Calculated properties

LiFeBr2I2 in C2, No. 5, biaxial ε∥ = -1.5%, (001) plane by HSEsol → hole mass (harmonic mean over directions) 2.558 m_e, largest spin moment on one atom 3.949 μB
Hf3VCo4 in P4/mmm, No. 123 by r2SCAN → density of states within about 0.2 eV of the Fermi level 0.444 states/eV per atom, spin polarisation near the Fermi level 66.44 %, largest spin moment on one atom 1.443 μB
Sr3Ca5Ni2S12 in R32, No. 155, biaxial ε∥ = -0.8%, (11-20) plane by HSE06 → calculated band gap 1.02 eV
In2TiF6 in P-3m1, No. 164, uniaxial strain ∥ [1-100]: +2.4%, transverse dimensions constant by HSE06 → calculated band gap 3.67 eV
CrGeF4 in C2/c, at 3 GPa by MACE-MPA-0 (machine-learned potential) → volume 13.9 Å³/atom
Hf2SnS2Se4 in P3m1, No. 156, under 2 GPa pressure by HSE06+D3 → volume 23.2 Å³/atom
Co4CuIn3 in P3m1, No. 156 by MACE-MPA-0 (machine-learned potential) → volume 15.5 Å³/atom
Y2CoNi in P4/mmm by LDA → formation energy -0.27 eV/atom
KCo2Se2 in I4/mmm, No. 139 by PBEsol → density 5.539 g/cm³, mean distance to the nearest neighbour 2.514 Å, lattice constant a 3.810 Å, lattice constant c 13.01 Å, mean distance from the K site to its 20 nearest neighbours 3.598 Å [measured: a = 3.841, c = 13.802 Å (synchrotron powder diffraction)]
Sr2Cu2MgO2Se2 in I4/mmm, at 16 GPa by r2SCAN → volume 14.5 Å³/atom
discandium carbide in P-3m1, No. 164 by PBEsol (remark: doubtful: two programs disagree under PBEsol) → extinction coefficient at 589 nm 1.812
C8H10N2 in P21/c, No. 14 by CHGNet 0.3.0+D3(BJ) (machine-learned potential) (remark: without LO-TO splitting) → highest zone-center phonon 3004 cm-1
Sr2AsF in R-3m, No. 166 by HSE06 → density 4.239 g/cm³, mean distance to the nearest neighbour 2.977 Å, lattice constant a 4.405 Å, lattice constant c 18.83 Å, mean distance from the F site to its 6 nearest neighbours 2.965 Å
Zr3NbSb2As2 in P-6m2 by SevenNet-0 (machine-learned potential) → shear modulus (Hill average) 21.71 GPa, Young's modulus (Hill average) 60.57 GPa, elastic constant C11 102.3 GPa, elastic constant C12 82.86 GPa, elastic constant C13 97.38 GPa, elastic constant C33 136.9 GPa
PbCd3S4 in Pm, No. 6 by HSE06 → shortest distance from S to its first shell of neighbours 2.535 Å, longest distance from S to its first shell of neighbours 2.906 Å
RhFe3 in Pmmn by MACE-MPA-0 (machine-learned potential) (remark: without LO-TO splitting) → highest zone-center phonon 179 cm-1
SrMg2Hg6 in Immm, No. 71 by HSE06 → volume 25.3 Å³/atom
Sn2S in P63/mmc, No. 194 by PBEsol → calculated band gap 0.00 eV
VWSi2C4 in P3m1, No. 156, lattice parameters set to NbWSi2C4 values by r2SCAN → density of states within about 0.2 eV of the Fermi level 0.315 states/eV per atom
C18H16S2 in P21/c, No. 14, under 3 GPa pressure by r2SCAN+rVV10 (remark: doubtful) → hole mass (harmonic mean over directions) 2.756 m_e
HfZrPt12In2 in I4/mmm, No. 139, +4.5% biaxial strain in (110), no Poisson relaxation by r2SCAN → calculated band gap 0.00 eV
Rb5RhTeO2 in P4/mmm, No. 123 by BEEF-vdW → magnetic moment 0.22 μB/atom
Pb3CdSe4 in I4/mmm by PBEsol → volume 27.0 Å³/atom
Sr5Ga5Si in P-6m2, No. 187 by MS-PBEl (remark: doubtful: it includes the strain energy of another functional's geometry) → formation energy -0.38 eV/atom